Computed values

Q: What does GGA-PBEsol give for hexagonal Sn2Ti3Hf (No. 187)?
A: The volume per atom is 18.7 Å³ per atom.

Q: What does rev-vdW-DF2 give for monoclinic VMo3S2Se6 (No. 6) (+1.2% (001) biaxial strain)?
A: The volume per atom is 19.9 Å³ per atom.

Q: What does WC give for cubic GaMnPt2 (No. 225)?
A: The volume per atom is 14.6 Å³ per atom.

Task: estimate the r²SCAN result for RuCrCoGa (F-43m) (remark: doubtful).
Answer: volume per atom 12.4 Å³ per atom

Task: estimate the GGA-PBEsol result for cubic P4SiSe8 (No. 216).
Answer: volume per atom 22.7 Å³ per atom

Task: estimate the GGA-PBEsol result for hexagonal Gd2O3 (P-3m1) (-1.6% biaxial strain in the (11-20) plane).
Answer: volume per atom 13.7 Å³ per atom
As measured, unstrained Gd2O3 (Ia-3) has a volume of 15.80 Å³/atom (293 K, diffraction).

Task: estimate the r²SCAN result for y-yttrium pyrosilicate (-2% (001) biaxial strain).
Answer: volume per atom 12.5 Å³ per atom
In the lab, unstrained Y2Si2O7 (P21/m) shows a volume of 12.79 Å³/atom (diffraction).

Q: What does GGA-PBEsol give for Nb3CoNi2Si3 (P3m1)?
A: The volume per atom is 14.8 Å³ per atom.

Task: estimate the GGA-PBEsol result for tetragonal strontium aluminum tantalate (No. 123) (P4/mmm site ordering, fraction of unlike pairs = 33%).
Answer: volume per atom 12.0 Å³ per atom

Task: estimate the GGA-PBEsol result for triclinic Hg2CdZn2Se2Te3 (No. 1) (P1 site ordering, fraction of unlike pairs = 54%).
Answer: volume per atom 29.3 Å³ per atom

Task: estimate the GGA-PBEsol result for YNi4B (P6/mmm) (+0.5% biaxial strain in the (0001) plane).
Answer: volume per atom 12.1 Å³ per atom

Q: What does HSE06+D3 give for monoclinic Ga2Te2ClBr (No. 8)?
A: The volume per atom is 33.9 Å³ per atom.

Q: What does PET-OMat-S (machine-learned potential) give for TiMoSi6C8 (R3m)?
A: The volume per atom is 11.1 Å³ per atom.

Q: What does r²SCAN+D3(BJ) give for rhombohedral RhCu2I6 (No. 148)?
A: The volume per atom is 29.4 Å³ per atom.

Q: What does PET-OMat-S (machine-learned potential) give for rhombohedral Al2In2ScN5 (No. 160) (R3m site ordering, fraction of unlike pairs = 40%)?
A: The volume per atom is 13.6 Å³ per atom.

Q: What does GGA-PBEsol give for antiperovskite Cu4N (Pm-3m)?
A: The volume per atom is 11.0 Å³ per atom.

Q: What does N12 give for cubic SnBa6O8 (No. 225)?
A: The volume per atom is 20.4 Å³ per atom.

Task: estimate the rev-vdW-DF2 result for monoclinic CdMg2GeS4 (No. 8) (+1% (001) biaxial strain).
Answer: volume per atom 19.3 Å³ per atom

Q: What does r²SCAN give for Nb4TiC3 (P63/mmc)?
A: The volume per atom is 13.3 Å³ per atom.

Q: What does HISS give for hexagonal NiPdFe (No. 187)?
A: The volume per atom is 13.4 Å³ per atom.

Q: What does SevenNet-l3i5 (machine-learned potential) give for tetragonal CoLaGe (No. 129) (-1.5% (001) biaxial strain)?
A: The volume per atom is 20.6 Å³ per atom.
Measurements on unstrained CoLaGe (P4/nmm) find a volume of 20.60 Å³/atom (diffraction).

Q: What does r²SCAN give for Hg2Mg3SSe4 (R3m) (+0.8% uniaxial strain along [0001])?
A: The volume per atom is 26.9 Å³ per atom.

Q: What does r²SCAN give for CoNiP (P4/nmm)?
A: The volume per atom is 10.7 Å³ per atom.

Q: What does GGA-PBEsol give for orthorhombic ZnCdTe2 (No. 31)?
A: The volume per atom is 30.9 Å³ per atom.

Task: estimate the GGA-PBEsol result for cubic AlMo7 (No. 225).
Answer: volume per atom 15.4 Å³ per atom

Task: estimate the GGA-PBEsol result for TiSi (P213).
Answer: volume per atom 14.9 Å³ per atom

Task: estimate the r²SCAN result for CuZr (Pm-3m) (+4.5% uniaxial strain along [111]).
Answer: volume per atom 17.5 Å³ per atom

Task: estimate the PET-OMat-S (machine-learned potential) result for VPt5 (P4/mmm).
Answer: volume per atom 15.2 Å³ per atom

Q: What does HSE give for tetragonal GaAlAg6Mg8 (No. 139)?
A: The volume per atom is 18.6 Å³ per atom.

Q: What does HSE06+D3 give for tetragonal C6H8FNTe2 (No. 76)?
A: The volume per atom is 12.1 Å³ per atom.

Q: What does PET-OMat-S (machine-learned potential) give for orthorhombic Pd6Sc3Lu2Y (No. 71)?
A: The volume per atom is 19.5 Å³ per atom.

Q: What does r²SCAN give for cesium sodium scandium chloride double perovskite (+2% (001) biaxial strain)?
A: The volume per atom is 29.9 Å³ per atom.